Calculations on tetragonal CaLa₂GeO [P4/mmm] (on the lattice of CaLa2SnO) with HSE06 yield a calculated band gap of 0.0 eV.
With PBE0, we obtain for LiO [P-6m2] a calculated band gap of 4.6 eV. In experiments on LiO (P63/mmc), the optical gap is 3.0 eV (powder, 295 K, UV/Vis diffuse reflectance).
Calculations on tetragonal RbK₄CuO₂Te [P4/mmm] with vdW-DF-cx yield a calculated band gap of 1.1 eV.
Calculations on ZrAu2In [Pmmm] with vdW-DF3-opt1 yield a calculated band gap of 0.0 eV.
With HISS, we obtain for Sn3NO4F3 [R3] (at 5 GPa) a calculated band gap of 2.4 eV.
Calculations on tetragonal CuBS₂ [I4̄2d] (+3% biaxial strain in the (110) plane) with HSE06 yield a calculated band gap of 2.9 eV. In experiments on unstrained CuBS2 (I-42d), the band gap is 3.61 eV (powder, UV-Vis diffuse reflectance).
Calculations on wurtzite MnO with PBEsol+DMFT (remark: not the ground state) yield a calculated band gap of 2.3 eV. In the lab, MnO (Fm-3m) shows a band gap of 3.6 eV.
Calculations on CrB-type YGe (-0.8% biaxial strain in the (001) plane) with HSE06 yield a calculated band gap of 0.0 eV. In the lab, unstrained YGe (Cmcm) shows a band gap of 0 eV (metallic, no gap).
Calculations on triclinic MoN₂F₄ [P1̄] (-1.6% uniaxial strain along [100]) with r²SCAN+rVV10 yield a calculated band gap of 0.5 eV.
With rVV10, we obtain for hexagonal ordered W₀.₂₅Mo₀.₇₅S₂ [P6̄m2] (+1.12% shear strain between [1-100] and [0001]) a calculated band gap of 0.8 eV.
Calculations on hexagonal Sc₃CuAl₃Ge₂ [P6̄2m] with r2SCAN yield a calculated band gap of 0.0 eV.
With LDA, we obtain for triclinic TiTeSe₂S₂ [P1̄] (+1.2% biaxial strain in the (100) plane) (remark: doubtful: the gap is so narrow that the bands may be crossed or inverted) a calculated band gap of 0.1 eV.
With HSE06, we obtain for monoclinic Tl₂BaSn₂Te₄ [C2/m] (+1.5% uniaxial strain along [010]) a calculated band gap of 0.8 eV.
Calculations on Rb2Ag2HfS4 [C222] with TPSS yield a calculated band gap of 2.0 eV.
Calculations on wurtzite BeO (-1% biaxial strain in the (10-10) plane) with PBEsol+D3 yield a calculated band gap of 7.6 eV. Experimentally, unstrained BeO (wurtzite, P63mc) has a band gap of 10.6 eV.
With r²SCAN+rVV10, we obtain for tetragonal Cd₂AgAlTe₄ [I4̄2m] (on the lattice of Mg2AgAlTe4) a calculated band gap of 1.5 eV.
Calculations on tetragonal CaPd₃B [P4mm] (+4.5% shear strain between [001] and [110]) with HSE06 yield a calculated band gap of 0.0 eV.
With LDA, we obtain for CaMgNb2B8 [Immm] a calculated band gap of 0.0 eV.
Calculations on orthorhombic CdZn₂S₂Se [C222] (+0.5% biaxial strain in the (001) plane) with HISS yield a calculated band gap of 2.4 eV.
Calculations on Ba3In2O6 [I4/mmm] (-1% biaxial strain in the (110) plane) with HSE06 yield a calculated band gap of 2.1 eV. In the lab, unstrained Ba3In2O6 (tetragonal, I4/mmm) shows a band gap of 2.8 eV (powder).
Calculations on cubic HfIr₇ [Fm3̄m] with HSE06 yield a calculated band gap of 0.0 eV.
With PBE0+SOC, we obtain for CdIn4P4Se [R3m] (+2.4% shear strain between [1-100] and [11-20]) a calculated band gap of 1.8 eV.
Calculations on CrMo3Ru2 [R-3m] (-1.2% biaxial strain in the (11-20) plane) with PBEsol+DMFT yield a calculated band gap of 0.0 eV.
Calculations on trigonal SrCdZn₂Si₂ [P3̄m1] with PBEsol yield a calculated band gap of 0.0 eV.
With HSE06, we obtain for cubic CsNa₂As [Fm3̄m] a calculated band gap of 1.2 eV.
Calculations on rhombohedral NaH₃N₃C₃O₃Cl [R3m] (-1.5% biaxial strain in the (0001) plane) with evGW@r²SCAN yield a calculated band gap of 9.5 eV.
Calculations on rhombohedral InZn₃GaSe₆ [R3m] with HSE06+D3(BJ) yield a calculated band gap of 0.5 eV.
With LDA, we obtain for tetragonal HfTa₂Mo₃C₆ [P4/mmm] a calculated band gap of 0.0 eV.
Calculations on tetragonal ZnHfN₂ [I4̄2d] with GLLB-SC yield a calculated band gap of 4.1 eV.
With HSE06, we obtain for cubic Y₆AlSnC₂ [Fm3̄m] a calculated band gap of 0.0 eV.
Calculations on monoclinic Ag₂Al [Cm] with HSEsol yield a calculated band gap of 0.0 eV.
With GW (G0W0@r²SCAN), we obtain for GaAlN2 [P-4m2] (remark: doubtful: the differences between the cells may be largely numerical noise or rounding) a calculated band gap of 4.4 eV.